Simulation summary

| Compound | Symmetry | Case | lab value | Functional | Calculated smallest direct gap [eV] |
|---|---|---|---|---|---|
| InSbSe3 | P3m1 | - | InSbSe3 (Pnma): band gap 0.92 eV (optical measurement) | HSE06+D3 | 1.027 |
| GaAl3PSb3 | R3m | (11-20) surface, 10.6 Å film | - | HSE03+SOC | 1.247 |
| ZrMoSe4 | Cm | - | - | HSE03 | 0.474 |
| SnZnSSe | R3m | nanosheet, number of layers: 2 | - | LDA | 1.360 |
| (010) SnGeBi2Se5 surface | Cm | 8.7-Å-thick slab | - | HSE06 | 0.828 |
| (110) Cs2Ga2As2O surface | C2/m | 7.6-Å-thick slab | - | HSE06 | 2.055 |
| (11-20) RaCa2As2 surface | P-3m1 | 12.2-Å-thick slab | - | HSE06 | 1.527 |
| (010) magnesium metatitanate surface | P-1 | 9.7-Å-thick slab | bulk MgTiO3 (geikielite, R-3): band gap 3.7 eV | HSE06 | 5.140 |